DFT results

When the (001) surface plane of magnesium zinc sulfide (MgZnS2) in Pnma (d_slab = 13.7 Å) is calculated with HISS, the theoretical min. direct gap is 3.828 eV. When Sb3AsSe6 in P21/m is calculated with vdW-DF2 (remark: doubtful: the gap is so narrow that the bands may be crossed or inverted), the theoretical min. direct gap is 0.267 eV. When Ga3In3S2Te4 in Cm is calculated with GW (G0W0 from PBEsol), the theoretical min. direct gap is 1.544 eV. When the (100) surface of BaSr2O3 in Immm (9.2 Å film) is calculated with HISS, the theoretical min. direct gap is 3.048 eV. We ran HSE06 on Tl2Cu2GeTe4 in Fmm2 and found that its theoretical min. direct gap is 0.778 eV. When Cs2SnCl2At2 in I4/mmm is calculated with r2SCAN, the theoretical min. direct gap is 1.747 eV. When the (100) surface plane of barium magnesium arsenide (Ba2MgAs2) in Cmc2_1 (d_slab = 4.5 Å) is calculated with HSE06, the theoretical min. direct gap is 1.501 eV. We ran HSE06 on the (110) surface of BaGeAs2 in I-42d (15.8 Å film) and found that its theoretical min. direct gap is 1.517 eV. We ran HSEsol on mercury zinc sulfide (HgZn2S3) in R3m and found that its theoretical min. direct gap is 1.633 eV. When the (100) surface plane of strontium gallium aluminum selenide (SrGaAlSe4) in P4/nbm (d_slab = 3.8 Å) is calculated with TASK, the theoretical min. direct gap is 3.673 eV. When the S2SeZn3 (110) surface in Cmc2_1 (d_slab = 7.6 Å) is calculated with HSE12s, the theoretical min. direct gap is 3.696 eV. When the (100) surface of Mg2HgZnS4 in I-42m (14.2 Å film) is calculated with HSE06, the theoretical min. direct gap is 2.865 eV. When a sheet of Ga2STe in P6_3mc (1 layer thick) is calculated with HSE06+D3(BJ), the theoretical min. direct gap is 1.761 eV. When the (10-10) surface of BaZrNb2O8 in P-3m1 (5.1 Å film) is calculated with WC, the theoretical min. direct gap is 1.299 eV. We ran r2SCAN+D3(BJ) on a sheet of silicon phosphide in R-3m (1 layer thick) and found that its theoretical min. direct gap is 2.652 eV. Measurements on bulk SiP (Cmc21) find a band gap of 1.71 eV. We ran r2SCAN on the (11-20) surface of BaPtTeO6 in P312 (5.3 Å film) (remark: doubtful: the gap is so narrow that the bands may be crossed or inverted) and found that its theoretical min. direct gap is 0.161 eV. We ran HSE06 on Ba2PN3 in P-1 and found that its theoretical min. direct gap is 3.068 eV. When the AcCFN2 (010) surface in P2_1/m (d_slab = 8.2 Å) is calculated with mBEEF, the theoretical min. direct gap is 4.088 eV. When the (010) surface plane of magnesium cadmium selenide (Mg2CdSe3) in Cc (d_slab = 12.7 Å) is calculated with HSE06, the theoretical min. direct gap is 3.077 eV. We ran HSE06+D3 on PtSSe3Zr in Cm and found that its theoretical min. direct gap is 1.334 eV and its orientationally averaged effective hole mass (harmonic average) is 0.644 m_e. We ran HSE06 on the AgScSeSrTe2 (010) surface in Cmcm (d_slab = 14.1 Å) and found that its theoretical min. direct gap is 1.399 eV. When the CN2O2Y2 (11-20) surface in P-3m1 (d_slab = 3.7 Å) is calculated with HSE12, the theoretical min. direct gap is 4.965 eV. When the (001) surface plane of magnesium copper phosphide (MgCuP) in P4/nmm (d_slab = 12.2 Å) is calculated with LAK, the theoretical min. direct gap is 0.756 eV. We ran PBEsol on the (110) surface plane of cesium potassium silver antimonide (CsKAgSb) in Ama2 (d_slab = 5.1 Å) and found that its theoretical min. direct gap is 0.271 eV. We ran PBEsol on the (110) surface plane of magnesium zinc nitride (Mg2ZnN2) in I4/mmm (d_slab = 13.3 Å) and found that its theoretical min. direct gap is 0.826 eV. When the (010) surface plane of tin selenide (Sn5Se4) in P2_1/c (d_slab = 11.4 Å) is calculated with HSE06, the theoretical min. direct gap is 0.474 eV. We ran PBEsol+D3(BJ) on a sheet of magnesium iodide in P3m1 (1 layer thick) and found that its theoretical min. direct gap is 4.298 eV. When the (100) surface plane of mercury zinc telluride (HgZn2Te3) in I-4m2 (d_slab = 6.6 Å) is calculated with r2SCAN, the theoretical min. direct gap is 1.537 eV. We ran r2SCAN on lanthanum gold oxide (LaAuO3) in P2_1/m and found that its theoretical min. direct gap is 2.180 eV. We ran HSE06+D3(BJ) on a sheet of SSe3SnZr in Pmn2_1 (2 ML) and found that its theoretical min. direct gap is 1.109 eV. When the Al2Ga3NP4 (010) surface in Cm (d_slab = 3.7 Å) is calculated with HSE06, the theoretical min. direct gap is 3.129 eV. When the AsIn2Sb (110) surface in Pmc2_1 (d_slab = 7.7 Å) is calculated with HSE06, the theoretical min. direct gap is 1.349 eV. Measurements on InAs0.50Sb0.50 (alloy, zinc blende, F-43m) find a band gap of 0.11 eV (film, 5 K, magneto-infrared transmission).